| Formula | Symmetry | System | Functional | Remark | Result | lab value |
|---|---|---|---|---|---|---|
| isolated neutral H–Ti diatomic system | - | lowest electronic state found, relative to the separate atoms | scalar-relativistic CCSD(T) | not checked against measurements | energy relative to the separated atoms at R = 0.05 Å 4497.4 eV; energy relative to the separated atoms at R = 0.07 Å 2869.7 eV; energy relative to the separated atoms at R = 0.1 Å 1712.5 eV; energy relative to the separated atoms at R = 0.125 Å 1214.0 eV; energy relative to the separated atoms at R = 0.15 Å 907.2 eV; energy relative to the separated atoms at R = 0.2 Å 560.9 eV | - |
| dissociation of adsorbed PF₂ into PF* and F* on Si-terminated NiSi₂(111) | - | - | optB88-vdW//rev-vdW-DF2 | not checked against measurements | reaction energy for separately adsorbed reactants and products -0.94 eV | - |
| N₂O on F-terminated monoclinic ZrO₂(-111), 18.0 F per nm² | - | coverage 0.75 per nm², intact | HSE06-D3//r2SCAN+rVV10 | not checked against measurements; the surface is metastable, as it has a lower form | adsorption energy (negative if bound) -0.33 eV | - |
| HfCl₄ adsorbed on CH₃-terminated Si(111), with one CH₃ on each top Si atom | - | coverage 0.87 per nm², intact | r2SCAN+rVV10 | not checked against measurements | adsorption energy (negative if bound) -0.39 eV | - |
| elementary step Ti(C₂H₄)Br₃* → TiBr₃* + C₂H₄* on Al-terminated γ-phase TiAl(110) | - | - | rev-vdW-DF2 | - | d_TS(Ti-C), breaking bond 3.83 Å; magnitude of the imaginary vibrational wavenumber at the saddle point, slab kept rigid 53 1/cm; net charge on the adsorbate at the saddle point (Bader partitioning) -2.22 e; zero-point energy correction to the forward activation energy -0.02 eV | - |
| Y_Hf–V_O pair at the 180° (110) DW in polar o-phase Hf₀.₅Zr₀.₅O₂ (Pca2_1) | - | with the tetragonal pattern reversed and the polar layers in register, cations ordered in planes that alternate along c, charge +1, defect at (0, 0, 0) and (0.25, -0.25, -0.25) of the non-polar parent's cell, 3-fold O site, one defect per 74 Å² of wall | r2SCAN on r2SCAN+rVV10 geometries | not checked against measurements; the defect changes its form as the wall passes; uncorrected for its images' field, which can attract the wall | magnitude of ΔE between the domains on either side of the wall 0.102 eV | - |
| cubic iridium | Fm-3m | H-O pair, with H interstitial and O substituting off-center for Ir,, 108-site supercell, 2.38 Å apart, sharing no host neighbours, H beside 3 Ir, O beside 3 Ir | RPBE on rescaled r2SCAN geometries | not checked against measurements; may include binding to the vacancy beside O | binding energy E_b (positive values indicate an attractive interaction) 0.873 eV | - |
| Ru(CO)₃(OH₂)⁺ → Ru(CO)₃⁺ + H₂O (gas phase) | - | - | ωB97M-V//ωB97X-D3(BJ) | not checked against measurements; far from the other functionals | E_diss at 0 K 1.49 eV | - |
| Cl in place of one Ni atom in the top plane of the Ni-terminated δ-Ni2Si(100) surface | - | axes b < a < c, Cl relaxes off the site | BEEF-vdW on rescaled rev-vdW-DF2 geometries | the same calculation in rev-vdW-DF2 missed its lab check on pure metals; the clean slab may be magnetic; metastable, as the impurity lies lower away from the site | formation energy of substitutional Cl on the Ni site, with μ_Cl from gas-phase HCl − ½ H₂ and μ_Ni from ferromagnetic bulk Ni -0.37 eV | - |
| 4H polytype of SiC (P6₃mc) in which nitrogen occupies 1.56% of the silicon sites (7.6×10²⁰ dopants per cm³) | - | periodic array of neutral dopants, site beside 4 C (quasi-cubic), at the undoped r2SCAN lattice, site symmetry m, no spin-orbit coupling | HSE06 on r2SCAN geometries | not checked against measurements; another form is close in energy, and other methods may prefer it; the valence band edge is ill-defined | calculated mean energy of the second-lowest minority-spin impurity band in the gap (above the valence band edge) 2.68 eV; calculated bottom of the second-lowest minority-spin impurity band in the gap (above the valence band edge) 2.41 eV; calculated top of the second-lowest minority-spin impurity band in the gap (above the valence band edge) 2.83 eV; filling of the second-lowest minority-spin impurity band in the gap 0.0 %; share on N of the second-lowest minority-spin impurity band in the gap 24 %; contribution of the neighbors of N to the second-lowest minority-spin impurity band in the gap 31 % | - |
| oxygen vacancy (V_O) in amorphous indium gallium oxide with In:Ga = 1:2 | - | mean over sites | HSE06 (relaxed in HSE06) + transition-state theory with r2SCAN prefactors | a learned potential made the glass; not checked against measurements; only 15 of 32 sites gave a value; in r2SCAN it would probably ionise first at most sites; a larger cell would probably lower r2SCAN's barrier at most sites | log10 of the vacancy hop rate (s⁻¹), lowest-barrier hop, charge state 0, 100 °C -8.4; log10 of the vacancy hop rate (s⁻¹), lowest-barrier hop, charge state 0, 250 °C -2.2; log10 of the vacancy hop rate (s⁻¹), lowest-barrier hop, charge state 0, 400 °C 1.3 | - |
| an O vacancy near the interface of amorphous HfO2 on amorphous InGaZnO4 | - | 4.1 Å into the amorphous InGaZnO4 from interface 2, at a site bonded to 1 Ga + 3 In, Fermi level at the VBM of amorphous InGaZnO4, against O2 molecules | HISS | one site in one model; not checked against measurements | defect formation energy in charge state +1 0.93 eV; defect formation energy in charge state 0 4.12 eV | - |
| tetragonal CaCu₂Si₂ | I4/mmm | - | RPBE | - | a-axis lattice constant 4.1095 Å; unit-cell parameter c 9.9974 Å | a = 4.04, c = 10 Å |
| β-Si₃N₄(0001) with mixed NH₂ (6.0 per nm²) and NH (6.0 per nm²) termination | - | reaction N-H* + HfCp(NMe2)3 → N-Hf(NMe2)3* + CpH (first ligand exchange), 1.50 nm² cell | RPBE//r2SCAN+rVV10 | r2SCAN+rVV10 missed its lab check on barriers; a higher saddle may lie on the way | activation barrier relative to the adsorbed state 2.75 eV; energy of the transition state above the separated reactants 3.22 eV; barrier for the back reaction of the adsorbed products 2.04 eV; max(E_j − E_i) over all states i and later states j of the reaction path, including the desorbed state 3.22 eV | - |
| gaseous SeH(NH2) | - | name: amidohydridoselenium | binary-encounter-Bethe (BEB) theory on Hartree-Fock orbitals with an ωB97M-V threshold | not checked against measurements | total electron impact ionisation cross-section at 70 eV 7.09 Å²; total electron impact ionisation cross-section at 100 eV 6.73 Å²; total electron impact ionisation cross-section at 200 eV 5.15 Å²; total electron impact ionisation cross-section at 500 eV 2.94 Å²; total electron impact ionisation cross-section at 1000 eV 1.76 Å² | - |
| CH₃NH₂/RuAl(100) (Al-terminated) | - | - | rev-vdW-DF2 | the program warned about an electronic state | change in zero-point energy upon adsorption 0.08 eV; Bader net charge Q_ads -0.11 e; work function change upon adsorption at one adsorbate per 1.07 nm² -0.77 eV; highest harmonic vibrational frequency of the adsorbate 3371 1/cm | - |
| gas-phase dissociative ionization e⁻ + BCl3(PMe3) → BCl3⁺ + PMe3 + 2 e⁻ | - | - | ωB97M-V//ωB97X-D3(BJ) | not checked against measurements | minimum energy thermochemically required for the reaction at 0 K 12.66 eV | - |
| reaction CH3CH(CH3)NCH(O)CHNCH(CH3)CH3* → iPr-dad* + O* on Ni(111) | - | iPr-dad: 1,4-diisopropyl-1,4-diazabutadiene | r2SCAN+rVV10//rev-vdW-DF2 | not checked against measurements | reaction energy for separately adsorbed reactants and products -1.01 eV | - |
| gas-phase dissociative electron attachment e⁻ + Mo(dmae) → Mo + dmae⁻ | - | dmae: 2-dimethylaminoethoxo | r2SCAN-D4//ωB97X-D3(BJ) | not checked against measurements | minimum energy thermochemically required for the reaction at 0 K 1.49 eV | - |
| amorphous 1:1:2 indium-gallium-zinc oxide | - | Ga atom (bonded to 4 O at 1.79 to 1.89 Å), defect-free, quenched sample 2 | LAK on r2SCAN geometries | such values missed their lab check; a learned potential made the glass; the sign means little, as η is near 1 | ⁷¹Ga quadrupole coupling C_Q (eQV_zz/h) -16.7 MHz | - |
| Mo_4 on TiN(111) with the next N plane completely substituted by O | - | lowest form found, unreacted with the surface | PBEsol | the same calculation in r2SCAN+rVV10 missed its lab check; an idealized termination | average adatom–adatom binding energy per atom of the cluster, isolated-adatom reference (positive = attractive) 0.47 eV; detachment energy of one atom to an isolated adatom 1.40 eV; formation energy per atom relative to the bulk metal 2.66 eV; E_b = (E_slab + n E_atom − E_cluster/slab)/n 4.46 eV; energy required to break up into separate 2- and 2-atom clusters on the surface 2.75 eV | - |
| amorphous 3:1:1 indium-gallium-zinc oxide | - | O atom (bonded to 2 In and 1 Ga; 3.23 Å from the defect) at interstitial H (charge +1; as a hydroxyl; nearest metals In at 2.4 Å, In at 2.8 Å, Zn at 2.8 Å, In at 2.8 Å and In at 2.9 Å) | r²SCAN | such values missed their lab check; a learned potential made the glass | ¹⁷O NMR quadrupolar coupling parameter C_Q 5.35 MHz; EFG tensor asymmetry 0.56 | - |
| Ta | Im-3m | free-standing 1.73 nm diameter [111] nanowire, 37 atoms per repeat | PBEsol on rescaled r2SCAN geometries | this method missed its lab check on elements' work functions | work function Φ 4.42 eV | - |
| thermal ALD of WSi2 on Si-terminated tetragonal WSi2(112) from W(CO)6, then SiH2Cl2 | - | doses: 10 Pa for 2 s then 100 Pa for 10 s, with 5 s purges | a mean-field microkinetic model on rev-vdW-DF2 (worse than guessing on published processes) | this model missed its lab check; growth from the precursor alone may be false; the model has no sink for the precursor's carbon, so any that stays limits growth; unlimited, CVD-like growth from an endless supply of gas, off the film's composition | net Si loading per cycle at T = 400 °C 0.46 atoms/nm²; net W loading per cycle at T = 400 °C 28 atoms/nm² | - |
| vitreous AlN | - | reaction Al-N + NH3 → Al-NH2 + H-N of one molecule with one Al-N bond, at one 1.86 Å bond picked for a low product, with the attacked Al bonded to 4 N, and the leaving N to 4 Al at angles of 94°, 101° and 139° to the bond | rev-vdW-DF2 on r2SCAN+rVV10 geometries | the same calculation in r2SCAN+rVV10 missed its lab check on reaction energies; a learned potential made the glass; other bonds change too; the search is unsure in glasses with a metal; the attacked bond doesn't fully break; includes a lasting rearrangement of the glass | ΔE_r with respect to the isolated gas molecule and the empty glass host (exothermic if < 0) -0.23 eV | - |
| reaction Ir(C2H4)2Cp(g) + Al(CH3)3(g) → IrAl(s) + CpH(g) + 2 C2H4(g) + 2/3 C2H2(g) + 5/3 CH4(g) | - | - | r2SCAN+rVV10//rev-vdW-DF2 | this method missed its lab check, putting depositions too far uphill | reaction energy from total electronic energies -0.89 eV; free energy of reaction, ΔG_r, at 200 °C and a partial pressure of 1 bar for each gas -3.05 eV; free energy of reaction, ΔG_r, at 300 °C and a partial pressure of 1 bar for each gas -3.47 eV; free energy of reaction, ΔG_r, at 400 °C and a partial pressure of 1 bar for each gas -3.88 eV | - |
| an isolated pair of neutral Kr and Te atoms | - | lowest electronic state found, the interaction energy over the bare nuclei's repulsion | scalar-relativistic r2SCAN | not checked against measurements | screening function at r = 2.2 Å 0.000223; screening function at r = 2.4 Å 0.000143; screening function at r = 2.6 Å 0.000117; screening function at r = 2.8 Å 6.54e-05; screening function at r = 3 Å 3.4e-05; screening function at r = 3.25 Å 1.32e-05 | - |
| rock salt AlN with Yb on 4.17% of the cation sites | - | stress-free, one quasi-random Al46Yb2N48 cell | r2SCAN+rVV10 | - | average effective coordination number of Al 5.9; mean interatomic distance from Al to its bonded neighbors 2.029 Å; average effective coordination number of Yb 6.0; mean interatomic distance from Yb to its bonded neighbors 2.183 Å; average effective coordination number of N 5.9; mean interatomic distance from N to its bonded neighbors 2.034 Å | - |
| wurtzite Al0.67Sc0.33N with B on 16.7% of the cation sites | - | (0001) film at -3% biaxial strain, one quasi-random Al24Sc16B8N48 cell | PBEsol | not checked against measurements | clamped static relative permittivity perpendicular to the c axis 11.78; static dielectric constant along c at fixed strain 16.63 | - |
| amorphous-phase InGaZnO₄ | - | Zn atom (bonded to 3 O; to 4 O without the defect; 1.61 Å from the defect) at an O vacancy (charge 0; the missing O was bonded to 1 In and 3 Zn; nearest metals Zn at 1.6 Å, Zn at 1.8 Å, In at 1.9 Å, Zn at 2.5 Å and Ga at 3.3 Å) | HSE06 on r2SCAN geometries | such values missed their lab check; a learned potential made the glass | C_Q (e²qQ/h) of ⁶⁷Zn 28.2 MHz | - |
| SiHMe3 adsorbed on fluorinated monoclinic HfO2(001), with 7.6 bridging F per nm² | - | coverage 0.95 per nm², intact | ωB97M-V//r2SCAN+rVV10 | not checked against measurements; one of several forms of this termination; the surface is metastable, as it has a lower form | adsorption energy (negative if bound) -0.88 eV | - |
| aqueous half-reaction [Cu(C2H6O7P2)(H2O)3] + e⁻ ⇌ [Cu(C2H6O7P2)(H2O)]⁻ + 2 H2O | - | ligand, in any protonation state: 1-hydroxyethane-1,1-diphosphonate | r2SCAN-D4/SMD//B3LYP-D4 with no outer waters and a literature proton hydration energy | the same calculation in ωB97M-V/SMD missed its lab check; the method's mean absolute error on like measurements is 0.26 V | standard reduction potential E° versus the standard hydrogen electrode -0.06 V | - |